DFT results

1. Al2PAs in P-4m2, -1% biaxial strain in the (001) plane: PBEsol hole eff. mass (directional harmonic avg.) 0.282 m0, GH 42.67 GPa, E_Hill 109.2 GPa, elastic stiffness constant C11 150.1 GPa, elastic stiffness constant C12 35.21 GPa
2. Na in Fm-3m: PBEsol electron-phonon coupling constant λ 0.167, electron mean free path λ (300 K) 41.14 nm [observed: Na (Im-3m): electron–phonon coupling constant 0.16 (recommended thermodynamic lambda)]
3. Zn2SrAs2 in P-3m1, No. 164: PBEsol (remark: without LO-TO splitting) ω_max(Γ) 197 cm-1
4. TaKSe3 in Pm-3m, No. 221: LAK average volume per atom 27.0 Å³ per atom
5. In2Li3 in R-3m, No. 166: r2SCAN ΔHf -0.37 eV/atom [observed: formation enthalpy -130.5 kJ/mol (298 K, solution calorimetry in liquid tin)]
6. Al4P3As in P-4m2, No. 115: PBEsol mass density 2.718 g/cm3, mean nearest-neighbour distance 2.384 angstrom, cell length a 3.908 angstrom, cell parameter along the c axis 11.03 angstrom, ⟨d⟩ from the Al site to its 4 NNs 2.392 angstrom
7. LiRbSe in P4/nmm, No. 129, at the lattice parameters of RbLiS: LDA electron effective mass m* 0.52 m0
8. PtCu in P4/mmm, No. 123: rSCAN (remark: doubtful: it includes the strain energy of another functional's geometry) ΔE_mix vs. Fm-3m Pt and Fm-3m Cu -154.3 meV per atom
9. L21 InPd2Y: PBEsol average volume per atom 18.7 Å³ per atom
10. Sn2SrSi2 in P-3m1, No. 164: PBEsol ΔHf -0.16 eV/atom
11. GaBP2 in P3m1, +1% biaxial strain in the (0001) plane: HSE06@PBE calculated band gap Eg 1.13 eV
12. diamond cubic tin, biaxially strained by +3% in the (001) plane: r2SCAN average volume per atom 36.5 Å³ per atom [observed: unstrained Sn (Fd-3m): volume 34.19 Å³/atom (diffraction)]
13. Nb2CIn MAX phase: PBEsol calculated band gap Eg 0.00 eV [observed: band gap 0 eV (a metal, no gap)]
14. titanium disulfide in Pbcn, No. 60: GFN1-xTB (tight binding) (remark: doubtful: the gap is so narrow that the bands may be crossed or inverted) calculated minimum direct energy gap 0.142 eV
15. ε-hafnium dihydride in I4/mmm, No. 139: PBEsol cell length a 3.466 angstrom, cell parameter along the c axis 4.232 angstrom, mass density 11.79 g/cm3, mean nearest-neighbour distance 2.030 angstrom [observed: a = 4.882 Å (tetragonal, 298 K, face-centred tetragonal cell), density 11.4 g/cm³]
16. TaAu in P4/mmm, No. 123: PBEsol Debye temperature from elastic wave velocities 273.9 K
17. AgCuSn2 in Pmm2: MACE-MPA-0 (machine-learned potential) (remark: without LO-TO splitting) ω_max(Γ) 159 cm-1
18. β-HGaO2: PBEsol compression modulus 163 GPa
19. 2H-tin disulfide in P-3m1, No. 164: r2SCAN+D3(BJ) calculated minimum direct energy gap 2.127 eV [observed: smallest direct gap 2.88 eV (CdI2 type, single crystal, forbidden direct transitions, optical absorption)]
20. half-Heusler PdScSb: PET-OMAD-S (machine-learned potential) average κL at 300 K 12.54 W/m-K, κl,avg (300 K, no isotope scattering) 12.78 W/m-K
21. rhombohedral double perovskite IrLaBa2O6: SCAN average volume per atom 15.7 Å³ per atom
22. BiCuMg in F-43m, No. 216, at the lattice parameters of MgCuSn: PET-OMAD-S (machine-learned potential) lowest zone-center optical phonon frequency (negative if imaginary) 166.8 cm-1
23. ZrHfBSi in P4/mmm, No. 123, at the lattice parameters of HfZrCSi: PBEsol (remark: doubtful) Drude ħω_p (c-axis component) 5.649 eV
24. cubic zinc selenide, external pressure of 3 GPa: mBJ calculated minimum direct energy gap 3.017 eV [observed: ZnSe (F-43m): band gap 2.7 eV (p-type)]